Computed values

Crystal  Symmetry  Case  Theory  Remark  Result  measured
orthorhombic Sc$_6$Ru$_4$FeCo  Pmmm  periodic 1/1 multilayer  DFT (PBEsol)  -  volume 15.6 Å³/atom  -
orthorhombic HfZrCu$_2$SnSiP$_2$  Pmm2  periodic 1/1 multilayer  PET-MAD-S 1.6 (machine-learned potential)  -  elastic Debye temperature 405.1 K  -
tetragonal GePbC  I4$_1$md  -  HSE06 hybrid DFT  doubtful: the cell's symmetry or starting geometry may have kept it from a lower structure  energy of formation 1.04 eV/atom  -
Co2LiGe  Fm-3m  -  r2SCAN meta-GGA  -  volume 10.7 Å³/atom  volume 11.41 Å³/atom (diffraction)
TaIr5  Cmmm  -  SevenNet-0 (machine-learned potential)  -  elastic Debye temperature 231.5 K  -
tetragonal ordered ZnTe0.25S0.25Se0.5  I-4  1 + 1 superlattice  MS0  -  mean electron mass 0.13 m_e  -
triclinic Mg$_2$Sn$_2$SbPAs$_2$  P1  periodic 1/1 multilayer  DFT (PBEsol)  -  hole mass (harmonic mean over directions) 0.122 m_e  -
orthorhombic FeCoC  P2$_1$2$_1$2  periodic 2/2 multilayer  HSE06 hybrid DFT  doubtful: the cell isn't fully relaxed  net moment 1.02 μB/atom  -
tetragonal Pd$_4$CoNi  P4/nmm  -  r2SCAN meta-GGA  -  net moment 0.73 μB/atom  -
orthorhombic Hf$_4$In  Immm  -  DFT (PBEsol)  -  density of states within about 0.4 eV of the Fermi level 1.037 states/eV per atom  -
AlB2-type MgB2  P6/mmm  -  AM05  -  energy of formation -0.12 eV/atom  formation enthalpy -51.5 kJ/mol, or -0.178 eV/atom (calorimetry)
MgHfNbC  P2/m  1 + 1 superlattice  optB86b-vdW  -  density of states within about 0.4 eV of the Fermi level 0.585 states/eV per atom  -